Formula & Symmetry & Case & Theory & Remark & Result & lab value \\
\hline
Na$_3$AsS$_4$ & Pmn2$_1$ & constrained to the Ag$_3$AsS$_4$ lattice & PBE0 & - & calculated band-gap energy 3.71 eV & - \\
Cs$_2$SnIClBr$_2$ & Pm & - & PET-OMat-S (machine-learned potential) & - & E$_f$ -1.42 eV atom⁻¹ & - \\
Mn$_3$Co$_4$Al & Cmmm & biaxially strained by +2.25% in the (001) plane & MACE-MPA-0 (machine-learned potential) & - & volume 12.1 A^3/atom & - \\
Rb$_5$RhSeO$_2$ & P4/mmm & - & DFT-PBEsol & - & bulk modulus B$_0$ 23 GPa & - \\
LiLaAu$_2$Zn$_2$ & C2/m & - & DFT-r2SCAN & - & E$_f$ -0.61 eV atom⁻¹ & - \\
C$_{22}$H$_{10}$Cl$_4$N$_2$ & P-1 & at 2 gigapascals & HSE06+D3(BJ) & - & volume 10.8 A^3/atom & C22H10Cl4N2 (P-1) at ambient pressure: volume = 12.57 Å³/atom (174 K, diffraction) \\
PbCd2Se2Te & P3m1 & - & rMS-RPBEl & - & density of electronic states g(E) within roughly 0.2 eV on either side of the Fermi level 0.065 states/eV per atom & - \\
InS & Pnnm & +3% shear strain between [010] and [001] & DD-r2SCANH & - & calculated band-gap energy 2.34 eV & unstrained InS (β, orthorhombic, Pnnm): band gap = 2.07 eV (indirect) \\
BeZnSeTe & I-4m2 & - & DFT-r2SCAN & - & E$_f$ -0.64 eV atom⁻¹ & - \\
V$_5$Ru$_4$Co & P4/mmm & biaxially strained by -0.75% in the (001) plane & DFT-PBEsol & doubtful: the average over energy may be far from the value at the Fermi level itself, and can even change the other way & density of electronic states g(E) within roughly 0.2 eV on either side of the Fermi level 1.352 states/eV per atom & - \\
Ga$_2$Al$_4$AsSb$_5$ & P3m1 & - & DFT-r2SCAN & - & transverse sound velocity v$_t$ of the polycrystalline aggregate 2.754 km/s; Debye temperature from elastic constants 299.1 K & - \\
NaIn$_3$ & Pm-3m & - & DFT-PBEsol & - & Poisson's ratio (Voigt–Reuss–Hill average) 0.309; longitudinal sound speed in the polycrystalline material 2.989 km/s; transverse sound velocity v$_t$ of the polycrystalline aggregate 1.571 km/s; Debye temperature from elastic constants 179.8 K & - \\